Calculated properties

We ran PBE on Be2CaGe2 (#129) and found that its V/N is 16.2 A^3/atom. Measurements on it find a volume of 16.03 Å³/atom (diffraction).

We ran PBE+D3(BJ) on a two-dimensional structure of BiSbSe2Te (#12) (2-layer) and found that its E_vac − E_CBM is 4.74 eV.

We ran PBEsol on In3Al3S7 (#6) (remark: doubtful: the cell and its end members may not have kept one structure) and found that its formation energy referenced to the P21/m phases of In6S7 and Al6S7 is -13.04 meV/atom.

When a (11-20)-oriented surface of BiTlSeTe (#160) (4.4 Å slab) is calculated with optB88-vdW, the ionisation energy is 4.87 eV.